formula  space group  system  functional  remark  result  experimental value
InO2SeY  P2/m  at 10 GPa  DFT-PBEsol  -  volume 16.6 Å³/atom  -
O6Pb2ScTa  Pmm2  -1% biaxial strain in the (001) plane  DFT-PBEsol  without LO-TO splitting  highest zone-center phonon frequency 763 cm-1  unstrained O6Pb2ScTa (Fm-3m): highest zone-centre phonon = 830 cm⁻¹ (Raman scattering)
monoclinic aluminum niobate  -  +1% uniaxial strain along [001], other dimensions held  DFT-PBEsol  -  mean distance to the nearest neighbour 1.868 Å; shortest distance from O to its first shell of neighbours 1.799 Å; longest distance from O to its first shell of neighbours 2.189 Å  -
cadmium fluoride  -  two-dimensional crystal, +0.8% uniaxial strain along a shortest lattice vector  DFT-PBE  -  calculated smallest direct gap 3.821 eV  -
wurtzite BeO  P63mc  +2.4% biaxial strain in the (10-10) plane  Tersoff (force field)  -  lowest optical phonon at the zone centre (negative if imaginary) 395.9 cm⁻¹  -
Al6As3N2Sb  P3m1  -  PET-MAD-S 1.6 (machine-learned potential)  -  elastic constant C44 38.00 GPa; Poisson's ratio (Hill average) 0.335; longitudinal speed of sound in a polycrystal 5.628 km/s; transverse speed of sound in a polycrystal 2.805 km/s; elastic Debye temperature 350.0 K  -
GeIn3SbSe7  P3m1  -  optB88-vdW  doubtful: the gap is so narrow that the bands may be crossed or inverted  calculated band gap 0.14 eV  -
Ag3Cu3Sn2  P4mm  -1.5% biaxial strain in the (001) plane  DFT-r2SCAN  -  strain normal to the (001) plane 2.677 %  -
ordered Hf0.5Ti0.5Ge  Pmma  -3.6% uniaxial strain along [001]  DFT-PBE  doubtful  energy relative to the unstrained cell 6.918 meV/atom; uniaxial stress, positive in tension -3.247 GPa  -
InAsN2  P-4m2  -  LAK  -  volume 15.2 Å³/atom  -
potassium hexafluoromolybdate(III)  Fm-3m  at 15 GPa  DFT-PBE  -  net magnetic moment 0.30 μB/atom  -
nantokite (copper(I) chloride)  -  started as R3m  PBE0  -  calculated band gap 2.40 eV  band gap = 3.4 eV (direct)